First-principles data

Pd7SnTe8 (space group Cm, #8), well-separated dopants
functional: r2SCAN+SOC
density of states within about 0.4 eV of the Fermi energy: 0.538 states/eV per atom

AlGa3Se3Te (space group P3m1, #156), Sb substituting for Te (Sb_{Te}) (next to 3 Al), 1-in-6 replacement
functional: r2SCAN+D3(BJ)
ΔE_sub: 1.66 eV

InIr2Sc4 (space group R-3m, #166), Pd substituting for Ir (Pd_{Ir}), 1-in-8 replacement
functional: DFT-HSE06
density of states within about 0.4 eV of the Fermi energy: 0.418 states/eV per atom

Cs2H2Pd (space group Pnnm, #58), (001) face, t_film = 13.6 Å
functional: optB88-vdW
ionization energy: 3.11 eV

Fe2CoNi4 (space group I4/mmm), (110) surface, 8.7 Å film
functional: BEEF-vdW
net magnetization: 1.39 μB/atom

PtPd3P (space group C2/m), Ag substituting for Pt, 1 in 6
functional: DFT-PBEsol
density of states within about 0.4 eV of the Fermi energy: 0.442 states/eV per atom

Ca2CdO3 (space group Immm, #71), (001) face, t_film = 10.0 Å
functional: DFT-r2SCAN
surface formation energy: 1.62 J/m2

Pb5S4Se4Sn2Tl (space group P1, #1), middle impurity pair
functional: DFT-r2SCAN
d_min(Tl–Tl): 6.063 Å

La2Pd2RhSn3Y, (010) thin film, film thickness ca. 13 Å, Miller–Bravais indices {10-10} in the underlying hexagonal lattice
functional: HISS
density of states within about 0.2 eV of the Fermi energy: 0.337 states/eV per atom

Co3NiPd (space group Cmcm, #63)
functional: SevenNet-0 (machine-learned potential)
V/N: 11.9 Å³ per atom

NbO4V (space group C2/c, #15), (010) face, t_film = 10.0 Å
functional: HSE12
ionization energy: 7.13 eV

anatase titanium(IV) oxide, (101) face, t_film = 7.0 Å
functional: DFT-HSE06
ionization energy: 8.70 eV
measured: ionisation energy = 8.07 eV ((101) face, photoelectron spectroscopy)

CaF6Sn (space group Fm-3m, #225), Si substituting for Sn (Si_{Sn}), 1-in-4 replacement
functional: DFT-r2SCAN
average nearest-neighbor distance at the 6-coordinate dopant site: 1.706 Å
per-atom volume change ΔV/V0: -19.41 %

NbPt2 (space group Immm, #71), (100) face, t_film = 5.6 Å
functional: HSE03+SOC
density of states within about 0.2 eV of the Fermi energy: 0.815 states/eV per atom

Ga2In2S3Se (space group Cm, #8), 2D sheet, layer count 2
functional: DFT (LDA)
remark: doubtful
ionization energy: 6.08 eV

PdAg4Zn5 (space group P4/mmm), (101) surface, 12.1 Å film
functional: DFT-HSE06
density of states within about 0.2 eV of the Fermi energy: 0.235 states/eV per atom